Simulation summary

Compound & Symmetry & Case & Theory & Result & experiment \\
\hline
ThCr2Si2-type Co₂ScSi₂ & - & (104) surface plane, non-spin-polarized & r2SCAN & specific surface energy 2.09 J m⁻² & - \\
AgAlTe2 & I-42d & - & r2SCANh & computed band gap 2.25 eV & band gap 2.27 eV (chalcopyrite, direct) \\
TbLiRb₂Cl₆ & Fm-3m, no. 225 & - & r2SCAN+rVV10 & E_f -2.48 eV atom⁻¹ & - \\
Ta₃N₅ & Cmcm, no. 63 & (110) surface plane & r2SCAN & E_vac − E_VBM 5.71 eV & Ta3N5 (orthorhombic, Cmcm): ionisation energy 6.2 eV (nanostructure, UPS) \\